Simulation summary

Crystal & Space group & System & Functional & Remark & Result & lab value \\
\hline
CdLu$_{2}$SiO$_{6}$ & R$\bar{3}$, rhombohedral & - & HSE06 & - & formation energy per atom -2.8 eV/atom & - \\
SrCdSn2O6 & R3 & - & PBEsol & - & m$_{e}$* 0.24 m₀ & - \\
BiCuO$_{4}$ & Cmmm, orthorhombic & (001) biaxial strain, ε = +1% & HISS & doubtful: it relaxed to a cell whose proportions differ from the given one's by over 8% & calculated E$_{g}$ 0.0 eV & - \\
fluorite-type NiSi$_{2}$ & - & (111) biaxial strain, ε = +1.2% & LDA & - & average volume per atom 13 Å^3/atom & unstrained NiSi2 (Fm-3m): volume = 13.17 Å³/atom (diffraction) \\